At the SCAN level, rhombohedral Ga3BAs4 (R3m) (remark: doubtful: so small a gap may close between the k-points) shows a calculated band gap of 0.05 eV.

At the LDA level, trigonal Cr5Te8 (P-3m1) (at 1 GPa) shows a net moment of 1.05 μB/atom. Experimentally, CrTe1.6 (alloy, C2/m) at ambient pressure has a saturation moment per atom of 0.9231 μB (saturation magnetization).

According to rev-vdW-DF2, trigonal CrAsCl (P3m1) (remark: not the ground state) has a lattice constant a of 3.299 Å, a lattice constant c of 6.319 Å, a density of 4.528 g/cm³ and a mean distance to the nearest neighbour of 2.473 Å.

According to PBEsol, BaSrZr2O6 (P4/mmm) (-2% biaxial strain in the (001) plane) has a calculated band gap of 3.17 eV.

At the PBE level, tetragonal TaHf2ScO8 (I-4) (+3% biaxial strain in the (001) plane) shows a mean electron mass of 1.78 m_e.

At the PBEsol level, tetragonal SnTiBa2O6 (P4/mmm) (-2.4% uniaxial strain along [001]) shows a calculated band gap of 2.49 eV.

At the rev-vdW-DF2 level, trigonal Sc2Ge2S5 (P-3m1) shows a volume of 20.7 Å³/atom.

At the revPBE level, trigonal NiCoRuSi6 (P3m1) (+1.8% shear strain between [1-100] and [11-20]) shows a density of states within about 0.2 eV of the Fermi level of 0.375 states/eV per atom.

At the PBE+D3(BJ) level, BiTe (P-3m1) (-1.6% biaxial strain in the (0001) plane) shows a lattice constant a of 4.356 Å, a lattice constant c of 24.25 Å, a density of 8.415 g/cm³, a mean distance to the nearest neighbour of 3.089 Å, a shortest distance from Te to its first shell of neighbours of 3.061 Å and a longest distance from Te to its first shell of neighbours of 3.238 Å. When unstrained BiTe (P-3m1) is measured, a = 6.47 Å (298 K). When unstrained BiTe (tsumoite, P-3m1) is measured, the density is 8.23 g/cm³.

According to PBE, thortveitite-type scandium disilicate has a mean electron mass of 2.06 m_e.

According to LAK, orthorhombic AgRu (Cmmm) (remark: doubtful: it includes the strain energy of another functional's geometry) has an energy of formation of 0.61 eV/atom.

According to MACE-MPA-0+D3(BJ) (machine-learned potential), SnCdGe2N4 (Cm) (remark: without LO-TO splitting) has a top optical phonon of 767 cm-1.

At the PBEsol level, monoclinic Ag2AsO3F (C2/c) (-1.5% uniaxial strain along [100]) shows a longest distance from Ag to its first shell of neighbours of 2.733 Å and a mean transverse strain of 0.904 %.

At the r²SCAN level, GeHfO4 (P321) shows an energy of formation of -2.61 eV/atom.

According to optB88-vdW, trigonal ordered ZrSe1.5Te0.5 (P3m1) (on the lattice of W2Se3Te) has a calculated band gap of 0.00 eV.

According to PBE, Ba2FeNbO6 (P4/mmm) has a density of states within about 0.2 eV of the Fermi level of 0.241 states/eV per atom, a spin polarisation near the Fermi level of -51.41 % and a largest spin moment on one atom of 3.551 μB.